Crystal	Space group	System	Method	Volume per atom [A^3/atom]	measured
SiSe₂	I4/mcm	-	r²SCAN+D3(BJ)	30.1	SiSe2 (Ibam): volume = 28.28 Å³/atom (diffraction)
Y₂NiPdAs₂	Pmc2₁	ε_[010] = -0.8%, uniaxial	GGA-PBEsol	18.5	-
TaNi₃	Pmmn	ε_[100] = -1%, uniaxial	r²SCAN	12.0	unstrained TaNi3 (Pmmn): volume = 12.22 Å³/atom (diffraction)
Ru₃ZnSi₂	P4/mmm	3 GPa	r²SCAN	12.6	-
ordered Mg₀.₇₅Zn₀.₂₅S	P4̄3m	-	vdW-DF3-opt1	21.7	-
YTa7O19	P-6c2	+1.5% biaxial strain in the (0001) plane	GGA-PBEsol	12.5	-
Hf₅Ge₃	P6₃/mcm	-1% (0001) biaxial strain	GGA-PBEsol	18.2	-
NbMoAl₆	P4/mmm	-	r²SCAN	15.3	-
Heusler Ni₂CuSn	-	-	GGA-PBEsol	12.8	volume = 13.05 Å³/atom (diffraction)
C₅H₄N₂Se₂	P2₁/m	-1% (010) biaxial strain	PET-MAD-S 1.6+D3(BJ) (machine-learned potential)	11.6	-
Cs2TiF2Br4	C2/m	-	r²SCAN	32.8	-
CuNbO3	C2/m	+0.5% uniaxial strain along [001]	GGA-PBEsol	13.7	unstrained CuNbO3 (C2/m): volume = 13.54 Å³/atom (diffraction)
V₅Ru	P4/mmm	-	SevenNet-0 (machine-learned potential)	13.5	-
Si₂CN₄	Aea2	ε_[010] = -1%, uniaxial	GFN1-xTB (tight binding)	14.3	-
Mn2PtPdNi2	P4/mmm	at 4 GPa	MACE-MPA-0 (machine-learned potential)	13.3	-
Np	P4/nmm	-	r²SCAN	18.1	Np (Pnma): volume = 19.22 Å³/atom (diffraction)